First-principles data

Experimentally, Al2O3 (R-3c) has a highest zone-centre phonon of 751 cm⁻¹ (corundum, ceramic, Raman backscattering). α-aluminium oxide in R-3c, #167 was studied in r2SCAN, harmonic, where its frequency of the lowest-lying optic mode at the Brillouin-zone centre (r²SCAN, imaginary taken as negative) equals 306 cm^-1, its highest zone-centre mode frequency from r²SCAN, neglecting LO–TO splitting equals 758 cm^-1, its lowest phonon frequency at cell-doubling wave vectors from r2SCAN (negative values denote imaginary modes) equals 222 cm^-1, its frequency of the most unstable phonon mode from r2SCAN (negative, or 0 if all modes are stable) equals 0 cm^-1, its maximum phonon energy ħω_max (r²SCAN) equals 906 cm^-1 and its mean vibrational frequency from the r²SCAN functional equals 502 cm^-1.

hexagonal Zr5Sb4 in P63/mcm, #193 was studied in r2SCAN, harmonic, where its frequency of the lowest-lying optic mode at the Brillouin-zone centre (r²SCAN, imaginary taken as negative) equals 58 cm^-1, its highest zone-centre mode frequency from r²SCAN, neglecting LO–TO splitting equals 252 cm^-1, its lowest phonon frequency at cell-doubling wave vectors from r2SCAN (negative values denote imaginary modes) equals 44 cm^-1, its frequency of the most unstable phonon mode from r2SCAN (negative, or 0 if all modes are stable) equals 0 cm^-1, its maximum phonon energy ħω_max (r²SCAN) equals 252 cm^-1 and its mean vibrational frequency from the r²SCAN functional equals 139 cm^-1.